First-principles data

[r2SCAN] Ta2SnO6 (space group C2/m), -2.4% biaxial strain in the (001) plane: V/N = 14.2 Å^3/atom; vs measured: unstrained Ta2SnO6 (Cc): volume 12.85 Å³/atom (diffraction)
[PET-OMat-S (machine-learned potential)] L12 Ni3In, +1.8% shear strain between [110] and [001]: strain energy per atom = 1.229 meV per atom, shear stress τ = 1.669 GPa